monoclinic Nb3VAs4Te4 (C2, monoclinic), at 4 GPa; DFT-r2SCAN; net spin moment: 0.17 μB per atom
monoclinic MoBr4 (C2/m, monoclinic), [001] axis strained uniaxially by +0.8%; optPBE-vdW; net spin moment: 0.19 μB per atom
tetragonal RbCoF3 (P4/mmm, tetragonal), with the lattice vectors of KCoF3; DFT-HSE06; net spin moment: 0.00 μB per atom
tetragonal FeCo2Sn (P4/mmm, tetragonal); PBEsol+SOC; net spin moment: 1.30 μB per atom [lab value: FeCo2Sn (Fm-3m): saturation moment per atom = 1.295 μB (film, 5 K, magnetometry)]
monoclinic Ni3Fe2Co3 (Pm, monoclinic); DFT-PBEsol (remark: doubtful: the run may have ended in a false, metastable or unconverged electronic or spin state); net spin moment: 0.71 μB per atom
cubic TiCoNiAl (F-43m, cubic); DFT-PBEsol (remark: doubtful); net spin moment: 0.19 μB per atom
Mn2FePd9 (P-3m1); HISS; net spin moment: 1.21 μB per atom
cubic InNiF3 (Pm-3m, cubic); PBEsol+U; net spin moment: 0.00 μB per atom
trigonal Na3Ag3Zn2NiO6 (P31m, trigonal); DFT-r2SCAN; net spin moment: 0.19 μB per atom
tetragonal Cu2YMnSe4 (I-42m, tetragonal); MS-PBEl; net spin moment: 0.50 μB per atom
trigonal Fe3Al2Ge (P-3m1, trigonal), with the lattice vectors of Fe3Al2Si; PBEsol+SOC; net spin moment: 0.15 μB per atom
L10 NiFe (P4/mmm), +2.25% shear strain between [100] and [001]; DFT (LDA); net spin moment: 1.53 μB per atom [lab value: unstrained Fe0.5Ni0.5 (alloy, Fm-3m): saturation moment per atom = 1.65 μB (magnetisation)]
tetragonal Cr4Fe (I4/m, tetragonal); r2SCAN+rVV10; net spin moment: 0.48 μB per atom
CrB2 (Cmmm), spins up-up-down-down; DFT (LDA); net spin moment: 0.00 μB per atom
orthorhombic VFeIrNi (Pmmm, orthorhombic), biaxial ε∥ = -0.5%, (001) plane; HLE17 (remark: doubtful); net spin moment: 0.31 μB per atom
Fe2Al (P-3m1); DFT-HSE06; net spin moment: 1.75 μB per atom